PET-OMAD-S (machine-learned potential) gives SiC (P-6m2) an E_f of 1.0 eV/atom. As measured, SiC (phase not stated) has a formation enthalpy of -65.3 kJ/mol (298 K, marked uncertain).
DFT (LDA) predicts that TaSiC2 (P3m1) has an E_f of 0.1 eV/atom.
DFT-r2SCAN gives scheelite-type SrMoO4 an E_f of -2.8 eV/atom. Experimentally, it has a formation enthalpy of -1561.1 kJ/mol (298 K).
DFT-r2SCAN predicts that A15 V3Sb has an E_f of -0.3 eV/atom.
PET-OMat-S (machine-learned potential) predicts that ordered Mo0.5W0.5N (P-6m2, hexagonal) has an E_f of -0.3 eV/atom.
PET-OMat-S (machine-learned potential) predicts that ScZnSb (F-43m) has an E_f of -0.2 eV/atom.
PET-OMAD-S (machine-learned potential) gives CaC2-type LaC2 an E_f of 0.1 eV/atom. Experiment gives it a formation enthalpy of -0.246 eV/atom (298 K).
DFT-PBEsol gives AlB2N2P (I-4m2, tetragonal) an E_f of -0.7 eV/atom.
MACE-MPA-0 (machine-learned potential) gives alpha-NiS an E_f of -0.3 eV/atom. Measurements on it find a formation enthalpy of -92.8 kJ/mol (NiAs type, 298 K).
DFT-PBEsol gives CoRhAl3 (P3m1) an E_f of -0.6 eV/atom.
DFT-r2SCAN gives YTiGa (P4/nmm, tetragonal) an E_f of -0.5 eV/atom.
PET-OMAD-S (machine-learned potential) gives RbW3 (Fm-3m, cubic) an E_f of 2.0 eV/atom.
PET-OMat-S (machine-learned potential) predicts that ordered AlAs0.75P0.25 (P-43m, cubic) has an E_f of -0.5 eV/atom.
PET-OMat-S (machine-learned potential) predicts that Mo3TiN4 (Pm-3m, cubic) has an E_f of -0.5 eV/atom.
DFT-PBEsol gives Li4HI3 (Pm-3m, cubic) an E_f of -1.0 eV/atom.
DFT-PBE predicts that HfWC (P3m1, trigonal) has an E_f of -0.5 eV/atom.
PET-OMAD-S (machine-learned potential) predicts that ordered Cs0.75K0.25Cl (Pm-3m, cubic) has an E_f of -2.0 eV/atom.
LDA+SOC predicts that HfZr2N3 (P-3m1, trigonal) (remark: doubtful: it includes the strain energy of another functional's geometry) has an E_f of -2.2 eV/atom.
PBE+D3(BJ) gives AgAlSi (P4/nmm, tetragonal) an E_f of 0.2 eV/atom.
DFT (LDA) gives InBPSb (P3m1, trigonal) an E_f of 0.1 eV/atom.
DFT-PBEsol predicts that RbS3Cl (R3m) has an E_f of -0.4 eV/atom.
WC gives KInS2 (R-3m, rhombohedral) (remark: doubtful: it includes the strain energy of another functional's geometry) an E_f of -1.0 eV/atom.
DFT-PBE gives NbVN2 (P-6m2, hexagonal) an E_f of -1.3 eV/atom.
DFT-PBE gives TiTaCu2 (P4/mmm, tetragonal) (remark: doubtful: it includes the strain energy of another functional's geometry) an E_f of 0.1 eV/atom.
DFT (LDA) gives CaGaC (P4/nmm, tetragonal) (remark: doubtful: it includes the strain energy of another functional's geometry) an E_f of 0.4 eV/atom.
DFT-r2SCAN gives BaPb2P2 (P-3m1) an E_f of -0.5 eV/atom.
DFT-PBE gives Ta2AlB6 (R-3m, rhombohedral) an E_f of -0.5 eV/atom.
DFT (LDA) predicts that fergusonite LaNbO4 has an E_f of -3.5 eV/atom.
SCAN gives NbTa2VC4 (P4/mmm, tetragonal) (remark: doubtful: it includes the strain energy of another functional's geometry) an E_f of -0.5 eV/atom.
rSCAN gives macedonite (PbTiO3) (remark: doubtful: it includes the strain energy of another functional's geometry) an E_f of -2.6 eV/atom. Experimentally, PbTiO3 (P4mm) has a formation enthalpy of -1191 kJ/mol (single crystal, 298 K, Knudsen effusion mass spectrometry with DSC heat capacities).
DFT-r2SCAN predicts that NiCl (Fm-3m, cubic) has an E_f of -0.2 eV/atom.
DFT-PBEsol gives NiIn2 (I4/mcm) an E_f of -0.2 eV/atom.